{"compound": "Sn2CO6", "space_group": "C2", "method": "r²SCAN", "calculated direct band gap [eV]": 2.432}
{"compound": "LaYSc2O6", "space_group": "Cm", "system": "+2.25% uniaxial strain along [100], other dimensions held", "method": "LDA", "calculated direct band gap [eV]": 3.282}
{"compound": "indium gallium aluminum phosphide In2GaAl3P6", "space_group": "Cm, no. 8", "method": "GGA-PBEsol", "calculated direct band gap [eV]": 1.453}
{"compound": "yttrium indium nitride YIn4N5", "space_group": "C2/m, no. 12", "method": "r2SCANh", "calculated direct band gap [eV]": 1.553}
{"compound": "ordered Rb0.5K0.5H2N", "space_group": "Pm, no. 6", "method": "HSE", "calculated direct band gap [eV]": 3.737}
{"compound": "Al2As2GaP", "space_group": "P3m1, no. 156", "system": "+1.5% [0001] uniaxial strain, lateral dimensions fixed", "method": "GGA-PBEsol", "calculated direct band gap [eV]": 1.079}
{"compound": "cubic BaO3Zr", "space_group": "Pm-3m, no. 221", "method": "GGA-PBE", "calculated direct band gap [eV]": 3.377, "experiment": "smallest direct gap = 4.89 eV (cubic perovskite, UV-visible transmittance)"}
{"compound": "barium indium niobium oxide Ba2InNbO6", "space_group": "P4/mmm, no. 123", "method": "vdW-DF2", "calculated direct band gap [eV]": 1.343}
{"compound": "AlBP2", "space_group": "Pm, no. 6", "system": "-1% uniaxial strain parallel to [001]", "method": "mBJ", "calculated direct band gap [eV]": 1.494}
{"compound": "N3NaSi2", "space_group": "Cmc21, no. 36", "system": "+1.12% shear deformation between [100] and [001]", "method": "HSE06@PBE", "calculated direct band gap [eV]": 5.803}
{"compound": "rubidium sodium sulfide RbNa5S6", "space_group": "Amm2, no. 38", "system": "under biaxial strain of +3% in the (010) plane", "method": "SCAN", "calculated direct band gap [eV]": 2.085}
{"compound": "SnPbSSe", "system": "sheet, +1.5% biaxial strain in its plane", "method": "revPBE", "calculated direct band gap [eV]": 1.466}
{"compound": "gallium indium nitride Ga2InN3", "space_group": "R3, no. 146", "method": "HSE", "calculated direct band gap [eV]": 1.982}
{"compound": "AlAs2In5P4", "space_group": "P3m1, no. 156", "system": "under biaxial strain of -1% in the (0001) plane", "method": "HSE06@PBE", "calculated direct band gap [eV]": 1.128}
{"compound": "ordered In0.5Al0.25Ga0.25S0.25Se0.75", "space_group": "P3m1, no. 156", "system": "-0.8% uniaxial strain parallel to [1-100]", "method": "LDA", "calculated direct band gap [eV]": 0.548}
{"compound": "InGa3As4", "space_group": "P-43m", "method": "r2SCAN+D4", "calculated direct band gap [eV]": 0.640, "experiment": "In0.25Ga0.75As (alloy, F-43m): band gap = 1.18 eV (film, strained on GaAs, optical measurement)"}
{"compound": "yttrium gallium phosphide YGaP2", "space_group": "P3m1, no. 156", "system": "with the lattice vectors of InGaP2", "method": "PBE0@PBE", "calculated direct band gap [eV]": 2.737}
{"compound": "Zr2PtNiSn2 intermetallic", "space_group": "R3m, no. 160", "method": "GGA-PBEsol", "calculated direct band gap [eV]": 1.036}
{"compound": "bismuth aluminum oxide BiAlO3", "space_group": "R32, no. 155", "method": "GGA-PBE", "calculated direct band gap [eV]": 1.286}
{"compound": "ordered GaP0.875As0.125", "space_group": "F-43m, no. 216", "system": "under biaxial strain of +2.25% in the (111) plane", "method": "HSE06@PBE", "calculated direct band gap [eV]": 1.676}
{"compound": "B3BaLiS6", "space_group": "Cc, no. 9", "system": "+3% biaxial strain in (001), no Poisson relaxation", "method": "HSE06@PBE", "calculated direct band gap [eV]": 4.062}
{"compound": "ordered Sn0.25Si0.5Ge0.25O2", "space_group": "P-1, no. 2", "method": "GW (G0W0 from PBE)", "calculated direct band gap [eV]": 4.821}
{"compound": "InO6PSr2", "space_group": "P4/mmm, no. 123", "method": "r2SCAN+rVV10", "calculated direct band gap [eV]": 2.486}
{"compound": "α-cristobalite O2Si", "method": "PBE+D4", "calculated direct band gap [eV]": 5.425, "experiment": "O2Si (P42/mnm): optical gap = 8.75 eV (single crystal, 290 K, optical absorption threshold)"}